galaxite (Al<sub>2</sub>MnO<sub>4</sub>); r2SCAN+U; shear modulus: 84 GPa; Young's modulus: 222 GPa [measured: shear modulus 88.7 GPa (single crystal, Brillouin scattering)]
CrIn<sub>3</sub>O<sub>6</sub> [Ia-3, no. 206]; r²SCAN; shear modulus: 74 GPa; Young's modulus: 194 GPa